First-principles data

1. Sc2RuPt in Fm-3m: PBEsol volume 16.4 Å³ per atom
2. TiSn2S2Te2Se2 in C2/m, -2% equibiaxial strain in (100): rev-vdW-DF2 volume 25.5 Å³ per atom
3. TaMn2Ga in P4/mmm, +3.6% equibiaxial strain in (001): PET-OMat-S (machine-learned potential) volume 14.0 Å³ per atom
4. Nb3Au in Pm-3n, +1.5% biaxial strain in the (111) plane: PBEsol volume 17.5 Å³ per atom; vs experimental value: unstrained Nb3Au (Pm-3n): volume 17.73 Å³/atom (diffraction)
5. Mg3MoN4 in Pmn21: PBEsol volume 12.7 Å³ per atom
6. AgAu2InBi2 in P-4m2: r²SCAN volume 25.4 Å³ per atom
7. MoOs3 in Pmmn: rev-vdW-DF2 volume 14.5 Å³ per atom
8. Ca4Sn2S3O5 in Pm, -1% equibiaxial strain in (001): PBEsol volume 17.0 Å³ per atom